orthorhombic RbLaZr2O6 in No. 38 was studied in PBE (remark: doubtful), where its electron effective mass equals 0.79 m_e.
In experiments on Ge2SSe (alloy, Pnma), the band gap is 1.38 eV (polarised absorption and photoreflectance). monoclinic Ge2SSe in No. 8 was studied in LAK, where its calculated band gap equals 0.4 eV.
Within PBE, ScAlN2 in P4/mmm is found to have a hole mass (harmonic mean over directions) of 0.288 m_e.
Experimentally, Fe (Im-3m) has a saturation moment per atom of 2.22 μB (from saturation magnetisation). bcc Fe was studied in LDA, where its magnetic moment equals 2.1 μB/atom.
Within BLYP, a two-dimensional structure of InS (bilayer, one layer rotated by 180°, S directly above S) is found to have an electron affinity of 4.5 eV.
trigonal VMoSSeTe2 in No. 156 ((2,2) superlattice) was studied in PBE, where its magnetic moment equals 0.1 μB/atom.
Within PBE, orthorhombic AgAuCuIn in No. 25 ((2,2) superlattice) is found to have a density of states within about 0.4 eV of the Fermi level of 0.292 states/eV per atom.
monoclinic Al2Ga2P3As in No. 6 ((2,2) superlattice) was studied in PBE, where its density equals 3.484 g/cm³, its mean distance to the nearest neighbour equals 2.395 Å, its lattice constant a equals 7.872 Å, its lattice constant b equals 3.935 Å, its lattice constant c equals 11.12 Å and its β of the conventional cell equals 90.00 °.
Within PET-OMat-S (machine-learned potential), orthorhombic TaNbCN in No. 51 ((1,1) superlattice) is found to have a shear modulus (Hill average) of 148.5 GPa, a Young's modulus (Hill average) of 383.6 GPa, a highest zone-centre vibration of the computed cell of 734.6 cm⁻¹, a Poisson's ratio (Hill average) of 0.291, a longitudinal speed of sound in a polycrystal of 6.686 km/s and a transverse speed of sound in a polycrystal of 3.629 km/s.
Within LDA, cubic TiPtSi in No. 216 is found to have a mean electronic relative permittivity of 18.13, a long-wavelength refractive index (mean over directions) of 4.258 and a birefringence (extraordinary less ordinary index) of 0.000.
A two-dimensional structure of PbSe (180°-twisted bilayer with Pb in the hollow position) was studied in rev-vdW-DF2, where its calculated band gap equals 0.3 eV.
Within r²SCAN, orthorhombic Pd2GeSi in No. 26 is found to have a density of states within about 0.4 eV of the Fermi level of 0.259 states/eV per atom.
trigonal Hf2SeTe3 in No. 156 was studied in LDA (remark: doubtful: it includes the strain energy of another functional's geometry), where its formation energy equals -0.9 eV/atom.
Within r2SCAN+rVV10, a sheet of BiSbSe3 (two layers, turned 180°, Se over Se) (remark: doubtful) is found to have an ionization potential of 5.6 eV.
Within LDA, a two-dimensional structure of ScSbSe2Te (remark: doubtful) is found to have an electron affinity of 4.1 eV.
tetragonal CdHgO2 in No. 129 ((2,2) superlattice) was studied in PBE (remark: doubtful), where its density of states within about 0.4 eV of the Fermi level equals 0.117 states/eV per atom.
Within r²SCAN, monoclinic AlGaP2O8 in No. 5 ((1,1) superlattice) is found to have a calculated band gap of 5.8 eV.
trigonal K2SnGeSb2 in No. 156 ((1,1) superlattice) was studied in PBEsol, where its elastic Debye temperature equals 193.1 K.
monoclinic ZrSnS3Te in No. 3 ((2,2) superlattice) was studied in PBEsol, where its volume equals 30 Å³/atom.
Within PBEsol, monoclinic Pd2CoNiGe2Si2 in No. 6 ((2,2) superlattice) is found to have a volume of 14 Å³/atom.
orthorhombic Y2MnNiCo2 in No. 53 ((2,2) superlattice) was studied in PBEsol, where its magnetic moment equals 0.3 μB/atom.
A sheet of SnSb2Te4 (two layers, turned 180°, Te over Te) was studied in rVV10, where its electron affinity equals 4.5 eV.
A sheet of WSTe was studied in PBE+D3(BJ), where its formation energy equals -0.3 eV/atom.
Within LDA, a two-dimensional structure of MoS2 (remark: doubtful: it includes the strain energy of another functional's geometry) is found to have a formation energy of -1.1 eV/atom.